DFT results

With r2SCAN meta-GGA, we obtain for SnCu2Ti in P4/mmm, no. 123 a density of states within about 0.2 eV of the Fermi energy of 0.683 states/eV per atom, a Fermi velocity averaged over the Fermi surface of 3.490 10⁵ m/s, an intraband plasma frequency ωp (isotropic average) of 4.242 eV, an in-plane Drude plasma frequency of 4.160 eV, a bare c-axis plasma frequency ωp,c of 4.400 eV and a direction-averaged ρλ of 10.95 10⁻¹⁶ Ω m².
Calculations on Al2B3N5 in Imm2, no. 44 with r2SCAN meta-GGA yield a transverse elastic wave velocity in the polycrystal of 7.768 km/s and a ΘD (elastic) of 1302 K.
Calculations on AgSbO2 in C2/c (on the lattice of NaSbO2) with r2SCAN meta-GGA yield a frequency of the lowest Γ-point optical mode (negative values denote imaginary frequencies) of 47.28 1/cm, an average electronic part of the relative permittivity of 5.884 and an isotropically averaged refractive index n(λ → ∞) of 2.426.
Calculations on GaNi4Fe3 in P4/mmm, no. 123 with r2SCAN meta-GGA yield a frequency of the lowest Γ-point optical mode (negative values denote imaginary frequencies) of 141.0 1/cm.
With DFT (PBEsol), we obtain for V2MgS6 in C2/m, no. 12 (under biaxial strain of +1.5% in the (001) plane) (remark: doubtful) a total (electronic + ionic) dielectric constant of 19.3.
With HISS, we obtain for InZnY2 in P4/mmm, no. 123 (under uniaxial strain of +1.2% in the [001] direction) a frequency of the lowest Γ-point optical mode (negative values denote imaginary frequencies) of 105.7 1/cm.
With QSGW, we obtain for Mg2BaO3 in Immm, no. 71 a calculated Eg (direct) of 6.612 eV.
With OFR2, we obtain for tricalcium tungstate (Ca3WO6) in C2/m, no. 12 a mean atomic volume of 13.0 Å3/atom. When Ca3WO6 (P21/c) is measured, the volume is 12.91 Å³/atom (diffraction).
With GW (G0W0@r²SCAN), we obtain for YBO2Se in Cmc2_1, no. 36 a calculated VBM–CBM gap of 4.22 eV. Experiment gives it a band gap of 3.45 eV (optical).
Calculations on AgK3Br2 in I4/mmm, no. 139 with DFT (PBEsol) yield a ΘD (elastic) of 147.8 K.
With r²SCAN+SOC, we obtain for Zn2IrCd in I-4m2, no. 119 a mean atomic volume of 15.1 Å3/atom.
With rVV10, we obtain for P2SSe2 in C2/m, no. 12 (remark: doubtful: the gap is so narrow that the bands may be inverted) a harmonic mean of the directional hole effective masses of 0.336 m₀.